DFT results

compound  symmetry  case  observed  method  remark  result
Co5Al6  C2/m, No. 12  Sn at the Al position (12-fold site), 1 in 18  -  SevenNet-0 (machine-learned potential)  -  substitution energy E_sub 0.9 eV
SiO2  I-42d, No. 122  Li at the Si position, 25% Li  undoped SiO2 (phase not stated): band gap 9.0 eV (indirect)  r²SCAN+SOC  -  calculated maximum gap around the Fermi energy 4.075 eV; calculated energy gap between occupied and unoccupied states 0.000 eV
WRh  P4/mmm, No. 123  (110)-oriented surface, 7.7 Å film  -  r²SCAN+rVV10  -  E_vac − E_F 4.8 eV
AgIn3  Pm-3m, No. 221  Sn at the In position (10-fold site), 1 in 18  -  r2SCAN meta-GGA  -  DOS near E_F (about ±0.4 eV) 0.377 states/eV per atom
L12 Au3Cu  -  Be at the Au position, 1 in 24  -  optB86b-vdW  doubtful: it includes the strain energy of another functional's geometry  substitution energy E_sub 0.2 eV
Zr2WSi2  P4/mbm, No. 127  -  -  LDA (VWN)  -  calculated bandgap 0.0 eV
YbAuIn2  Cmcm  -  volume 23.16 Å³/atom (diffraction)  PET-OMat-S (machine-learned potential)  -  mean atomic volume 23 Å^3/atom
Mn2FePd3Ni6  Amm2, No. 38  neutral Mn vacancy (next to 7 Ni and 5 Pd), 24-atom cell, from the pure elements  -  HSE06 hybrid DFT  doubtful: it includes the strain energy of another functional's geometry  energy of formation 2.4 eV